{"formula": "Cd5HgS6", "sg": "P3m1", "xc": "hybrid DFT (HSE06)", "computed band-gap energy [eV]": 1.64}
{"formula": "Ga4TeSeS2", "sg": "Cm", "case": "+2% biaxial strain in the (100) plane", "xc": "r2SCAN+D3(BJ)", "computed band-gap energy [eV]": 0.90}
{"formula": "ordered BaTe0.6S0.2Se0.2", "sg": "Cm, No. 8", "xc": "optB88-vdW", "computed band-gap energy [eV]": 1.63}
{"formula": "GeO", "sg": "Pmn21, No. 31", "xc": "rVV10", "computed band-gap energy [eV]": 1.34}
{"formula": "TaTiSi2As2", "sg": "P4mm, No. 99", "xc": "hybrid DFT (HSE06)", "computed band-gap energy [eV]": 0.00}
{"formula": "WP", "sg": "P63/mmc", "case": "started as NiAs type", "xc": "hybrid DFT (HSE06)", "computed band-gap energy [eV]": 0.00, "measured": "WP (B31, Pnma): band gap = 0 eV (a metal, no gap)"}
{"formula": "MgHfIrTl", "sg": "F-43m", "xc": "DD-r2SCANH", "computed band-gap energy [eV]": 1.03}
{"formula": "ordered TiS0.5Se0.5Te", "sg": "P3m1, No. 156", "xc": "BEEF-vdW", "computed band-gap energy [eV]": 0.00}
{"formula": "TaNi2Cu", "sg": "I-4m2, No. 119", "xc": "HSE12s", "computed band-gap energy [eV]": 0.00}
{"formula": "ZnSiAs2", "sg": "R3m, No. 160", "xc": "DFT-PBEsol", "computed band-gap energy [eV]": 0.00, "measured": "ZnSiAs2 (I-42d): band gap = 1.7 eV"}
{"formula": "spinel CdIn2O4", "sg": "Fd-3m", "xc": "DD-RSH-CAM", "computed band-gap energy [eV]": 3.68}
{"formula": "1T-VSe2", "sg": "P-3m1", "case": "+1.5% shear strain between [1-100] and [11-20]", "xc": "HISS", "computed band-gap energy [eV]": 0.00}
{"formula": "CaNi3Zn2", "sg": "P6/mmm, No. 191", "xc": "revTPSS", "computed band-gap energy [eV]": 0.00}
{"formula": "Sc2AlN3", "sg": "Immm, No. 71", "case": "at a pressure of 6 GPa", "xc": "hybrid DFT (HSE06)", "computed band-gap energy [eV]": 1.52}
{"formula": "Au2WS4", "sg": "I-42m, No. 121", "case": "at the lattice parameters of Ag2WS4", "xc": "optB88-vdW", "computed band-gap energy [eV]": 0.82}
{"formula": "CaTl2Te4", "sg": "Cccm, No. 66", "case": "at the lattice parameters of CaIn2Te4", "xc": "AM05", "computed band-gap energy [eV]": 0.00}